DFT results

crystal & space group & system & functional & remark & result & experimental value \\
\hline
diaspore (AlO(OH)) & Pnma & - & B3LYP & - & incompressibility 144 GPa & bulk modulus 145.3 GPa (ultrasonics by Haussühl) \\
baddeleyite (zirconia) & - & - & rev-vdW-DF2 & - & enthalpy of formation -3.63 eV per atom & formation enthalpy -258.2 kcal/mol (baddeleyite) \\
α-Sr3(PO4)2 & R-3m & - & HSE06 & - & computed lowest direct bandgap 7.57 eV & - \\
Pd & Fm-3m & - & rev-vdW-DF2 & - & volume per atom 15.0 Å³/atom & volume 14.71 Å³/atom (diffraction) \\
perovskite terbium manganite & - & - & LDA & without LO-TO splitting & top zone-centre optical mode 617 1/cm & highest zone-centre phonon 612.2 cm⁻¹ (powder, polarized micro-Raman at room temperature) \\
Ba$_6$BiB$_3$S$_{12}$ & P2$_1$/c, monoclinic & - & r²SCAN+D4 & - & cell length a 12.936 Å; cell parameter along the b axis 21.168 Å; unit-cell parameter c 8.408 Å; beta 101.66 degrees & - \\
skutterudite LaOs$_4$Sb$_{12}$ & - & - & PBEsol & - & cell length a 9.307 Å & a = 9.303 Å (filled skutterudite) \\
Rb$_4$Ge(P$_2$Se$_6$)$_2$ & Pca2$_1$, orthorhombic & - & r²SCAN & - & computed E$_g$ 1.81 eV & Rb4Ge(P2Se6)2 (orthorhombic): band gap 2.0 eV \\
monoclinic copper germanium sulfide & - & - & optB86b-vdW & - & longitudinal acoustic velocity (v$_L$) 5.23 km s⁻¹; v$_T$ 2.71 km s⁻¹; Debye temperature 338 K & longitudinal speed of sound 5.66 km/s (298 K, ultrasonic), Debye temperature 254 K (300 K) \\
manganese germanium diphosphide & I$\bar{4}$2d, tetragonal & - & B3LYP & - & enthalpy of formation -0.34 eV per atom & - \\
kesterite copper zinc germanium sulfide & - & - & HSEsol & - & volume per atom 18.2 Å³/atom & - \\
alpha-manganese molybdate & - & - & PBE & - & volume per atom 14.5 Å³/atom & volume 14.23 Å³/atom (diffraction) \\
zinc-blende ZnS & - & - & r²SCAN & - & static dielectric constant ε$_0$ 8.4 & static permittivity 8.32 (sphalerite, single crystal, clamped (constant strain)) \\
rock-salt titanium nitride & - & - & revPBE & - & longitudinal acoustic velocity (v$_L$) 9.80 km s⁻¹; v$_T$ 5.84 km s⁻¹; Debye temperature 901 K & longitudinal speed of sound 9.4 km/s (Brillouin scattering), transverse speed of sound 5.72 km/s (Brillouin scattering), Debye temperature 636 K (B1, calorimetric, computed per mole of metal atoms only, low-temperature specific heat) \\
iodine monochloride & P2$_1$/c, monoclinic & - & rev-vdW-DF2 & - & cell length a 11.766 Å; cell parameter along the b axis 4.310 Å; unit-cell parameter c 11.828 Å; beta 116.90 degrees & - \\
D022 tantalum trialuminide & I4/mmm, tetragonal & - & vdW-DF3-opt2 & - & enthalpy of formation -0.32 eV per atom & formation enthalpy -26.1 kcal/mol (298 K) \\
MgGa2S4 & C2/c & - & r²SCAN+D3 & of the electrons alone, at long wavelengths & index of refraction 2.28; n$_{max}$ − n$_{min}$ 0.0654 & - \\
scheelite-type BaWO4 & I41/a & - & r²SCAN0 & - & optical dielectric constant 3.07 & - \\
lutetium cobalt carbide (LuCoC$_2$) & Amm2, orthorhombic & - & r²SCAN & - & m$_{spin}$(Co) 0.00 Bohr magnetons & - \\
fluorite-type cobalt disilicide & - & - & r²SCAN & - & cohesive energy per atom 5.08 eV per atom & cohesive energy 341.1 kcal/mol (latent heat of sublimation) \\
scandium germanide (Sc$_5$Ge$_3$) & P6$_3$/mcm, hexagonal & - & r²SCANh & - & cell length a 7.927 Å; unit-cell parameter c 5.895 Å & a = 7.94, c = 5.88 Å (hexagonal) \\
NaYbS2 & R-3m & - & r²SCAN & - & enthalpy of formation -1.92 eV per atom & - \\
zirconium tungstate & P2$_1$3, cubic & geometry: r2SCAN & DD-RSH-CAM with spin-orbit coupling & - & computed lowest direct bandgap 7.22 eV & band gap 4.0 eV (powder) \\
corundum-type titanium(III) oxide & R$\bar{3}$c, rhombohedral & - & revTPSS & - & cell length a 5.088 Å; unit-cell parameter c 13.879 Å & a = 5.172, c = 13.68 Å \\
GdFeO3 & Pnma & - & PBE+U & the highest of several in any direction & LO phonon frequency at Γ 582 1/cm & - \\
strontium lithium nitridoaluminate & P$\bar{1}$, triclinic & geometry: r2SCAN & r²SCANh & - & computed E$_g$ 4.13 eV & optical gap 4.7 eV \\
Ca$_3$Fe$_2$Si$_3$O$_{12}$ & Ia$\bar{3}$d, cubic & - & optB86b-vdW & - & effective isotropic shear modulus μ 79.9 GPa; polycrystalline Young's modulus E 203 GPa; isotropic Poisson's ratio 0.268; C11 262 GPa; C12 87.4 GPa; C13 87.4 GPa & shear modulus 90 GPa (andradite, garnet, single crystal, 298 K, 96 mol% andradite), C11 289 GPa (andradite, garnet, single crystal, 298 K, 96 mol% andradite), C12 92 GPa (andradite, garnet, single crystal, 298 K, 96 mol% andradite) \\
Heusler Ru$_2$HfSn & Fm$\bar{3}$m, cubic & - & HSE06 & - & cell length a 6.374 Å & - \\
NaAsS$_2$ & P2$_1$/c, monoclinic & - & MS2 & - & volume per atom 23.4 Å³/atom & volume 23.13 Å³/atom (diffraction) \\
cyanospinel potassium tetracyanomercurate & - & - & vdW-DF3-opt2 & - & enthalpy of formation 0.02 eV per atom & formation enthalpy -32.2 kJ/mol, or -0.0303 eV/atom \\
RbBiGeS$_4$ & P2$_1$/c, monoclinic & - & rVV10 & - & volume per atom 27.6 Å³/atom & volume 27.41 Å³/atom (153 K, diffraction) \\
Nowotny–Juza lithium zinc nitride & - & - & r²SCAN+D3 & - & enthalpy of formation -0.45 eV per atom & formation enthalpy -137 kJ/mol (powder, high-temperature oxide melt drop solution calorimetry) \\